Calculated properties

According to r2SCAN, the Ag-Cu-Sn compound Ag3Cu3Sn2 [P-6m2] (-2.4% [1-100] uniaxial strain) has a cell length a of 5.750 Å, a unit-cell parameter c of 4.534 Å, a ρ of 9.463 g/cm^3, an average nearest-neighbour interatomic distance of 2.794 Å, a shortest center-to-vertex distance in the Sn coordination polyhedron of 2.831 Å and a longest Sn bond length in the first coordination shell of 2.946 Å.

At the PBE level, the indium gallium nitride InGaN2 [Pmmn] shows a calculated electronic band gap of 0.46 eV. In the lab, In0.5Ga0.5N (alloy, wurtzite, P63mc) shows a band gap of 1.75 eV (film, 295 K, optical absorption).

According to PET-OMAD-S (machine-learned potential), MgCdS2 [R-3m] (at 12 GPa) has a V/N of 16.5 Å3/atom.

According to PBEsol, fluorite-type BaF2 has a V/N of 19.7 Å3/atom. As measured, it has a volume of 19.86 Å³/atom (diffraction).

At the SevenNet-0+D3(BJ) (machine-learned potential) level, Th2N2Se [I4/mmm] shows a V/N of 20.3 Å3/atom.

At the r2SCANh level, CuAu-ordered InGaP2 [P-4m2] shows a calculated minimum vertical band gap of 1.955 eV. Measurements on InGaP2 (alloy, F-43m) find a band gap of 1.9 eV (295 K).

At the PBEsol level, SnPN3 [Amm2] shows a calculated minimum vertical band gap of 1.470 eV.

At the PBE level, layered hexagonal AlN ((10-10) in-plane biaxial strain of +0.75%) shows a calculated minimum vertical band gap of 3.169 eV. As measured, AlN (F-43m) has a smallest direct gap of 5.93 eV (film, spectroscopic ellipsometry).

According to PBEsol, tetragonal BaTiO3 [P4mm] (-1% biaxial strain in the (001) plane) has a wavenumber of the lowest-lying optical phonon at the Brillouin zone centre (negative if imaginary) of 97.74 cm⁻¹, a ⟨ε∞⟩ of 6.152, a polarization-averaged long-wavelength refractive index of 2.480 and an optical anisotropy Δn (ne − no) of -0.167. In experiments on unstrained BaTiO3 (P4mm), the electronic permittivity is 5.4 and the size of the birefringence is 0.064 (single crystal, at 600 nm). In experiments on unstrained BaTiO3 (perovskite, P4mm), the refractive index is 2.4.

According to LAK, the tungsten molybdenum nitride W4MoN5 [Cm] (under 8 GPa pressure) has a density of states N(E) averaged over approximately EF ± 0.2 eV of 0.493 states/eV per atom.

According to SevenNet-0 (machine-learned potential), the magnesium iron chromium oxide MgFeCr4O8 [Imm2] (remark: doubtful) has a V/N of 11.1 Å3/atom.

At the PBEsol level, the cobalt nickel carbide Co3NiC2 [Pm] ((001) in-plane biaxial strain of -2.4%) shows a cell length a of 4.189 Å, a cell length b of 2.774 Å, a unit-cell parameter c of 4.506 Å, a ρ of 8.230 g/cm^3, an average nearest-neighbour interatomic distance of 1.857 Å and a shortest center-to-vertex distance in the Ni coordination polyhedron of 1.906 Å.

At the PBEsol level, the barium zirconium tin oxide Ba2ZrSnO6 [Fm-3m] (under 2 GPa pressure) (remark: doubtful) shows a direction-averaged hole mass mh (harmonic mean) of 1.176 m₀.

According to PBE, the zirconium titanium oxide ZrTi3O8 [Cmmm] ([100], [010] shear strain component = +4.5%) has a me* of 0.94 m₀.

According to PW91, filled skutterudite LaFe4P12 (-1.6% [111] uniaxial strain) has a density of states N(E) averaged over approximately EF ± 0.4 eV of 0.305 states/eV per atom.

At the PBEsol level, the magnesium lutetium oxide MgLu2O4 [I4/mmm] shows a me* of 0.34 m₀.